CrB-type YGe by r2SCAN => lattice constant a 4.285 Å, lattice constant b 10.73 Å, lattice constant c 3.954 Å, density 5.901 g/cm³, mean distance to the nearest neighbour 2.828 Å, shortest distance from Y to another atom 2.971 Å; vs measured: a = 4.262, b = 10.694, c = 3.941 Å (powder, diffraction, on the paper's own axes)
Li2BaSiO4 [I-42m] by r2SCAN => lattice constant a 5.295 Å, lattice constant c 7.029 Å, density 4.099 g/cm³, mean distance to the nearest neighbour 1.881 Å, shortest distance from Li to its first shell of neighbours 2.100 Å, longest distance from Li to its first shell of neighbours 2.100 Å
Al₂In₄N₃Sb₃ [#156], at 0.5 GPa by r2SCAN+rVV10 => lattice constant a 3.290 Å, lattice constant c 26.02 Å, density 6.268 g/cm³, mean distance to the nearest neighbour 2.316 Å, shortest distance from In to its first shell of neighbours 2.087 Å, longest distance from In to its first shell of neighbours 2.260 Å
HfZr2Pt2NiAl3 [Amm2] by r2SCAN => lattice constant a 3.547 Å, lattice constant b 12.20 Å, lattice constant c 7.075 Å, density 9.663 g/cm³, mean distance to the nearest neighbour 2.632 Å
C₁₂H₈O₂S [#15], at 0.5 GPa by HSE06+D3 => lattice constant a 9.826 Å, lattice constant b 13.66 Å, lattice constant c 6.894 Å, density 1.552 g/cm³, mean distance to the nearest neighbour 1.180 Å, shortest distance from O to its first shell of neighbours 1.434 Å; vs measured: C12H8O2S (C2/c): a = 10.043, b = 13.844, c = 7.024 Å (single crystal, 173 K, single-crystal X-ray diffraction, on the paper's own axes)
V4Pd [Fmmm], at 12 GPa by r2SCAN => lattice constant a 3.036 Å, lattice constant b 4.205 Å, lattice constant c 20.13 Å, density 8.015 g/cm³, mean distance to the nearest neighbour 2.482 Å
Al₄AgCo₃ [#123], at 3 GPa by r2SCAN => lattice constant a 2.799 Å, lattice constant c 12.53 Å, density 6.642 g/cm³, mean distance to the nearest neighbour 2.474 Å, shortest distance from Co to its first shell of neighbours 2.422 Å, longest distance from Co to its first shell of neighbours 2.449 Å
NiBa₂P₂ [#139], at 1 GPa by r2SCAN => lattice constant a 4.594 Å, lattice constant c 14.71 Å, density 4.229 g/cm³, mean distance to the nearest neighbour 2.543 Å, shortest distance from P to its first shell of neighbours 2.100 Å, longest distance from P to its first shell of neighbours 2.100 Å